First-principles data

Compound	Symmetry	Method	Theoretical band gap [eV]	expt.
ordered Cd₀.₅Zn₀.₅Se	Pmn2₁, No. 31	HSE	1.82	Cd0.5Zn0.5Se (alloy, F-43m): band gap = 2.1 eV (experimental value quoted from Adachi's 2009 compilation)